{"formula": "hafnium(IV) sulfide (HfS2)", "sg": "P63mc", "measured": "HfS2 (P-3m1): bulk modulus = 31.9 GPa", "xc": "PBE+D3(BJ)", "bulk modulus [GPa]": 41}
{"formula": "PdPtSbP", "sg": "P3m1", "xc": "PET-OMAD-S (machine-learned potential)", "volume [Å³ per atom]": 18}
{"formula": "MgSn2O3 (magnesium tin oxide)", "sg": "P3m1", "case": "lattice parameters set to MgZn2O3 values", "xc": "PBE", "mean distance to the nearest neighbour [Å]": 1.983, "mean distance from the Sn site to its 4 nearest neighbours [Å]": 2.127}
{"formula": "Ca3In2As4", "sg": "Pnnm", "case": "+3% biaxial strain in the (010) plane, other dimensions held", "xc": "HSEsol", "calculated band gap [eV]": 0.6}
{"formula": "ordered MgS0.5Se0.5", "sg": "P-4m2", "case": "+1% isotropic strain within the (001) plane", "xc": "PBEsol", "calculated band gap [eV]": 2.7}
{"formula": "matlockite (PbFCl)", "sg": "P4/nmm", "case": "-1.5% isotropic strain within the (001) plane", "xc": "CHGNet 0.3.0 (machine-learned potential)", "lowest optical phonon at the zone centre (negative if imaginary) [cm⁻¹]": 46.21}
{"formula": "Ti-Ta-Co compound TiTaCo6", "sg": "P4/mmm", "xc": "MACE-MPA-0 (machine-learned potential)", "lowest optical phonon at the zone centre (negative if imaginary) [cm⁻¹]": 124.5}
{"formula": "Bi2Se2Te", "case": "2D slab", "xc": "HSEsol", "electron affinity [eV]": 4.8}
{"formula": "Mg5ZnO6 (magnesium zinc oxide)", "sg": "P31m", "case": "+2% isotropic strain within the (10-10) plane", "xc": "r²SCAN", "energy relative to the unstrained cell [meV/atom]": 5.203, "mean in-plane stress, positive in tension [GPa]": 3.792}
{"formula": "Sc3C2I", "sg": "P-3m1", "xc": "PBEsol", "volume [Å³ per atom]": 17}
{"formula": "AsTe", "sg": "P63/mmc", "case": "starting from the wurtzite structure", "xc": "r²SCAN", "calculated band gap [eV]": 0.0}
{"formula": "wurtzite aluminium arsenide", "case": "lattice parameters set to GaAs values", "measured": "unstrained AlAs (cubic, F-43m): smallest direct gap = 2.95 eV", "xc": "HSE06+D3(BJ)", "calculated smallest direct gap [eV]": 2.541}
{"formula": "Au-Zn-Ga compound AuZn2Ga2", "sg": "Ccc2", "case": "-1% isotropic strain within the (010) plane", "xc": "PBE", "energy relative to the unstrained cell [meV/atom]": 1.203}
{"formula": "ZnPtP2 (zinc platinum phosphide)", "sg": "R3m", "xc": "PET-OMat-S (machine-learned potential)", "energy of formation [eV per atom]": -0.2}
{"formula": "anatase-type tin(IV) oxide", "sg": "I41/amd", "measured": "SnO2 (rutile, P42/mnm): band gap = 3.5 eV", "xc": "PBE0", "calculated band gap [eV]": 4.0}
{"formula": "Mn-Pt-Co-Pd compound MnPtCoPd", "sg": "P4mm", "case": "lattice parameters set to MnFeCoPd values", "xc": "vdW-DF-C09", "density of states within about 0.2 eV of the Fermi level [states/eV per atom]": 1.357, "mean Fermi velocity [10⁵ m/s]": 2.205, "spin polarisation near the Fermi level [%]": -41.99, "largest spin moment on one atom [μB]": 3.450}
{"formula": "ordered In1.5Al0.5O3", "sg": "R3", "case": "+1.6% biaxial strain parallel to (0001), zero out-of-plane strain", "xc": "HSE06@PBE", "calculated band gap [eV]": 3.3}
{"formula": "Fe4N", "sg": "Pm-3m", "measured": "saturation moment per atom = 1.78 μB (cubic, low temperature)", "xc": "PBE", "net moment [μB per atom]": 1.7}
{"formula": "VMoS3Se", "sg": "P3m1", "xc": "PBE+D3(BJ)", "volume [Å³ per atom]": 18}
{"formula": "hcp Li", "sg": "P63/mmc", "case": "+1% uniaxial strain along [11-20]", "measured": "unstrained Li (P63/mmc): volume = 21.34 Å³/atom (78 K, diffraction)", "xc": "PBE", "volume [Å³ per atom]": 20}
{"formula": "ordered AlSe0.5S0.5", "sg": "P-6m2", "xc": "PBE+D3(BJ)", "mean electron mass [electron masses]": 0.51}
{"formula": "Nb2CIn MAX phase", "sg": "P63/mmc", "xc": "PBEsol", "volume [Å³ per atom]": 15}
{"formula": "LuIn3", "sg": "Pm-3m", "measured": "Debye temperature = 151 K (AuCu3 type, single crystal, Bloch-Grüneisen fit to resistivity)", "xc": "MACE-MPA-0 (machine-learned potential)", "longitudinal speed of sound in a polycrystal [km/s]": 3.250, "transverse speed of sound in a polycrystal [km/s]": 1.801, "elastic Debye temperature [K]": 206.3}
{"formula": "wurtzite cadmium(II) telluride", "sg": "P63mc", "measured": "CdTe (F-43m): shear modulus = 13.9 GPa (polycrystal), Young's modulus = 38 GPa (polycrystal, 298 K)", "xc": "Stillinger-Weber (force field)", "shear modulus (Hill average) [GPa]": 19.95, "Young's modulus (Hill average) [GPa]": 51.76, "elastic constant C11 [GPa]": 70.59, "elastic constant C12 [GPa]": 30.36, "elastic constant C13 [GPa]": 26.97, "elastic constant C33 [GPa]": 73.98}
{"formula": "PbGeO2", "sg": "P4/nmm", "xc": "rev-vdW-DF2", "calculated band gap [eV]": 1.2}
{"formula": "GeSi2", "sg": "P-3m1", "case": "uniaxial strain ε = +2.4% along [1-100]", "xc": "PBEsol", "mean electron mass [electron masses]": 0.28}
{"formula": "β-trisilicon tetranitride", "measured": "a = 7.606 Å (β), density = 3.1 g/cm³ (β, ceramic, hot-pressed)", "xc": "PBEsol", "lattice constant a [Å]": 7.621, "lattice constant c [Å]": 2.908, "density [g/cm³]": 3.185, "mean distance to the nearest neighbour [Å]": 1.735, "shortest distance from Si to another atom [Å]": 1.732}
{"formula": "ordered Ba0.5Sr0.5TiO3", "sg": "P4/mmm", "xc": "r²SCAN", "mean electron mass [electron masses]": 0.62}
{"formula": "ordered Mg0.5Zn0.5Se", "sg": "P3m1", "case": "uniaxial strain ε = +1.5% along [0001]", "xc": "PBEsol+D3", "calculated band gap [eV]": 1.8}
{"formula": "Sr3ZrIrO7 (strontium zirconium iridium oxide)", "sg": "I4mm", "xc": "r²SCAN", "remark": "doubtful: it includes the strain energy of another functional's geometry", "energy of formation [eV per atom]": -2.7}
{"formula": "tungsten(IV) selenide (WSe2)", "case": "2D slab, lattice parameters set to WS2 values", "xc": "PBEsol", "ionization potential [eV]": 5.0}
{"formula": "ordered Al0.5Ga1.5O3", "sg": "R3", "case": "-1.5% isotropic strain within the (0001) plane", "xc": "r2SCAN+D3(BJ)", "hole mass (harmonic mean over directions) [m_e]": 1.386}